Formula & Symmetry & Case & measured & Method & Remark & Result \\
\hline
monoclinic CdC$_4$N$_2$H$_4$Cl$_2$ & C2/m & - & volume 12.78 Å³/atom (295 K, diffraction) & DFT-r2SCAN & - & atomic volume 13.2 Å³/atom \\
(001)-oriented monoclinic YAgSSe surface & P2$_1$ & 13.0 Å film & - & N12-SX & doubtful: it includes the strain energy of another functional's geometry & surface energy per unit area 0.45 J m-2 \\
tetragonal Y$_2$Rh$_5$As$_2$ & P4/mmm & Ag incorporated on the Rh sublattice (14-fold site), 1 in 20 & - & DFT-PBEsol & - & substitution energy 0.05 eV \\
(100)-oriented tetragonal Rb$_2$PdH$_4$ surface & P4$_2$/mnm & 14.5 Å film & - & DFT-PBEsol & - & ionization potential 4.49 eV \\
triclinic ordered YSe$_{0.25}$S$_{1.75}$ & P1 & - & - & SevenNet-0+D3(BJ) (machine-learned potential) & - & atomic volume 23.0 Å³/atom \\
Fe2Pt3Ni3 & F222 & neutral Pt vacancy (next to 4 Fe, 6 Ni and 2 Pt), 32-atom cell & - & DFT-r2SCAN & - & DOS near E$_F$ (about ±0.4 eV) 0.573 states/eV per atom; spin polarization near the Fermi level -47.97 %; net spin magnetic moment per cell 40.49 μB; maximum local spin moment 3.438 μB \\
monoclinic Ba$_2$YbB$_2$O$_6$Cl & P2$_1$/m & neutral B vacancy (site 1 of 2), 48-atom cell, from the pure elements & - & SevenNet-l3i5 (machine-learned potential) & - & energy of formation 7.91 eV \\
tetragonal Ta$_2$NbCo$_2$Cu & I4/mmm & - & - & DFT-PBEsol & - & computed band gap 0.00 eV \\
monoclinic LaTaO$_4$ & P2$_1$/c & Pb incorporated on the Ta sublattice, 12.5% Pb & - & DFT-HSE06 & - & lattice parameter a 7.712 angstrom; b-axis lattice constant 5.598 angstrom; c-axis lattice parameter 7.826 angstrom; avg. dopant–NN distance (6 neighbors) 2.152 angstrom; ΔV/V (per-atom volumes) 1.354 % \\
B2 Mo$_{0.5}$W$_{0.5}$ & Pm$\bar{3}$m & - & - & DFT-r2SCAN & - & computed band gap 0.00 eV \\
(010)-oriented monoclinic ordered Mg$_{0.2}$Cd$_{0.8}$Se surface & Cm & 4.3 Å film & - & DFT-r2SCAN & - & ionization potential 6.13 eV \\
triclinic ordered Ge$_{3.5}$Si$_{3.5}$C & P1 & N incorporated on the C sublattice (next to 4 Si), 1 in 4 & - & DFT-HSE06 & - & substitution energy -1.20 eV \\
orthorhombic YRh$_2$NiSi$_2$ & Imma & neutral Y vacancy, 36-atom cell, from the pure elements & - & PET-OMAD-S (machine-learned potential) & - & energy of formation 3.66 eV \\
rutile SnO$_2$ & P4$_2$/mnm & Li incorporated on the Sn sublattice, 1 in 8 & SnO2 (P42/mnm): band gap 3.7 eV (n-type) & DFT-r2SCAN & doubtful & computed largest gap near E$_F$ 1.696 eV \\
(10$\bar{1}$0)-oriented hexagonal Ca$_2$MgRh$_3$ surface & P6$_3$/mmc & 14.2 Å film & - & BLYP & doubtful: it includes the strain energy of another functional's geometry & surface energy per unit area 1.03 J m-2 \\
rhombohedral YScN$_2$ & R$\bar{3}$m & - & - & DFT-HSE06 & doubtful: it includes the strain energy of another functional's geometry & enthalpy of formation -1.91 eV per atom \\